First-principles data

Q: What does LC-ωPBE give for SrS2 (space group Immm)?
A: The calculated electronic band gap is 6.9 eV.
Experimentally, SrS2 (C2/c) has a band gap of 2.47 eV (nanostructure, diffuse reflectance).

Task: estimate the HSE06 result for Ba2LuPO6 (space group Fm-3m).
Answer: calculated electronic band gap 6.3 eV

Task: estimate the r²SCAN result for BeCdSnSiP4 (space group I-4).
Answer: calculated electronic band gap 1.1 eV

Q: What does HSE06 give for ordered Sr0.5Ca0.5HfO3 (space group Imm2)?
A: The calculated electronic band gap is 5.8 eV.